{"formula": "Fe3O4", "sg": "Fd-3m", "case": "at 5 GPa", "xc": "SOGGA11", "volume [Å³/atom]": 9.4, "experimental value": "Fe3O4 (Fd-3m) at ambient pressure: volume = 10.49 Å³/atom (diffraction)"}
{"formula": "thortveitite-type Sc2Ge2O7", "sg": "C2/m", "xc": "PBEsol", "volume [Å³/atom]": 12.4}